Calculated properties

Formula, Space group, System, Functional, Remark, Result, measured
Cs2PbZnBr6, Pmm2, -, LDA, -, lattice parameter a 5.668 angstrom; length of lattice vector b 10.06 angstrom; lattice parameter c 5.898 angstrom; density 5.024 g/cm³; mean nearest-neighbour distance 2.813 angstrom; distance from cesium to the closest atom in its first coordination shell 3.654 angstrom, -
CaF2-type PtGa2, -, -, MS2, -, density of states within about 0.2 eV of the Fermi energy 0.369 states/eV per atom; mean Fermi velocity ⟨vF⟩ 10.89 10⁵ m/s, -
YTaO4, P-4m2, -, PBEsol, -, average volume per atom 11.2 Å3/atom, YTaO4 (P2/c): volume = 12.21 Å³/atom (diffraction)
BiSbTe3, -, "sheet, +0.75% biaxial strain in its plane", WC, -, ionization potential 5.07 eV, -
SnZr2CGe2, I-4m2, (001) in-plane biaxial strain of -3%, PBEsol, -, calculated band gap 0.00 eV, -
YbGeP2, P3m1, -, PET-OMat-S (machine-learned potential), "doubtful: the cells may differ in a second way, such as a distortion that only some of them made, so their differences needn't come from the stated change", average volume per atom 25.3 Å3/atom, -
Li2NbBiO6, R3, -, PBEsol, -, enthalpy of formation -1.88 eV/atom, -
CdZnS2, P6_3mc, (10-10) in-plane biaxial strain of -1%, MACE-MPA-0+D3(BJ) (machine-learned potential), -, strain energy 1.430 meV/atom; avg. in-plane stress (+ = tension) -1.030 GPa, -
L12 TaIr3, Pm-3m, -, PBEsol, -, lowest optical-branch frequency at the BZ center (negative for an imaginary mode) 130.0 cm^-1, -
Sr2HfTiO6, Fm-3m, uniaxial strain ε = -1.2% along [001], SevenNet-0+D3(BJ) (machine-learned potential), -, average volume per atom 12.9 Å3/atom, -
TiN, -, keeping the GaN lattice, r²SCAN, -, B0 309 GPa, unstrained TiN (Fm-3m): bulk modulus = 292 GPa
AgCuCl2, R3m, -, PBE, without LO-TO splitting, highest Γ-point phonon frequency 239 cm^-1, -
ScInGaAlN4, Pm, -, HSE06, -, calculated band gap 3.04 eV, -
WMo3Se8, P-6m2, "+1.5% biaxial strain in the (0001) plane, other dimensions held", GFN1-xTB (tight binding), doubtful: it relaxed to a cell whose proportions differ from the given one's by over 8%, strain energy 4.516 meV/atom; avg. in-plane stress (+ = tension) 2.374 GPa, -
InAlP2, P3m1, uniaxial strain ε = +3% along [1-100], LDA, -, orientationally averaged effective hole mass (harmonic average) 0.234 m₀, -
Ni2PtPd, I4/mmm, -, EAM (force field), -, elastic stiffness c44 89.58 GPa; Poisson's ratio (Voigt–Reuss–Hill average) 0.372; longitudinal sound velocity vl (polycrystalline) 4.485 km/s; shear sound speed (polycrystalline) 2.022 km/s; θD^el 290.6 K, -